DFT results

crystal	space group	case	functional	result	experiment
ordered Ge0.5Si0.5O2	Cmmm, orthorhombic	(001) biaxial strain, ε = -1.5%	PBE0@PBE	theoretical band gap 6.0 eV	-
SnCa6O8	Fm-3m, cubic	-	SevenNet-0 (machine-learned potential)	shear modulus (Hill average) 59.03 GPa; Young's modulus (Hill average) 147.2 GPa; elastic constant C11 171.0 GPa; elastic constant C12 59.98 GPa; elastic constant C44 61.52 GPa; Poisson's ratio (Hill average) 0.247	-
Hf5SnN8	R-3m, rhombohedral	-	GGA-PBE	density 9.944 g/cm³; mean distance to the nearest neighbour 2.115 Å; lattice constant a 6.455 Å; lattice constant c 15.60 Å; mean distance from the Hf site to its first shell of neighbours 2.164 Å	-
CdZnTe2	P-4m2	-1.6% uniaxial strain along [001]	MS2	hole mass (harmonic mean over directions) 0.210 m_e; energy relative to the unstrained cell 0.843 meV/atom; uniaxial stress, positive in tension -0.507 GPa	-
CdMnTe2	R3m, rhombohedral	alternating spin-up and spin-down (0001) planes	GGA-PBEsol	density 5.456 g/cm³; mean distance to the nearest neighbour 2.716 Å	-
SnTi2O6	C222, orthorhombic	-	GGA-PBE	theoretical smallest direct gap 3.518 eV	-
cubic antiperovskite Ca3GeO	Pm-3m	-	r²SCAN	theoretical smallest direct gap 0.241 eV	Ca3GeO (Imma): band gap 0.8 eV (powder, diffuse reflectance)
Mg2PBr	R3m, rhombohedral	(11-20) biaxial strain, ε = -2%	SevenNet-0 (machine-learned potential)	volume 27 Å³ per atom	-
Sn2In3	Fmmm, orthorhombic	(001) biaxial strain, ε = +0.8%	GGA-PBEsol	longest distance from Sn to its first shell of neighbours 3.446 Å; strain normal to the (001) plane -1.136 %	-
Y2AlSi2	Immm	+1.5% uniaxial strain along [010]	PET-OMAD-S (machine-learned potential)	volume 20 Å³ per atom	unstrained Y2AlSi2 (Immm): volume 20.17 Å³/atom (diffraction)
PbSi4CGe4	R3m, rhombohedral	-	r²SCAN	density of states within about 0.2 eV of the Fermi level 0.146 states/eV per atom	-
LiAuTaCl6	R3	-	r²SCAN	density of states within about 0.2 eV of the Fermi level 0.594 states/eV per atom	-
ordered WS0.5Se1.5	P-6m2, hexagonal	ordering with P-6m2 symmetry, 15% of pairs unlike	PET-OMAD-S+D3(BJ) (machine-learned potential)	energy relative to the P3m1 order 2.946 meV/atom	-
dipotassium nickel tetrafluoride	I4/mmm, tetragonal	-	GGA-PBE	net moment 0.0 μB per atom	-
HfTiCN	P4/mmm, tetragonal	-	GGA-PBEsol	density of states within about 0.2 eV of the Fermi level 0.282 states/eV per atom; mean Fermi velocity 6.898 10⁵ m/s	-
FeLiNa2F6	P-3m1, trigonal	-	SevenNet-0 (machine-learned potential)	lowest optical phonon at the zone centre (negative if imaginary) -109.6 cm⁻¹	-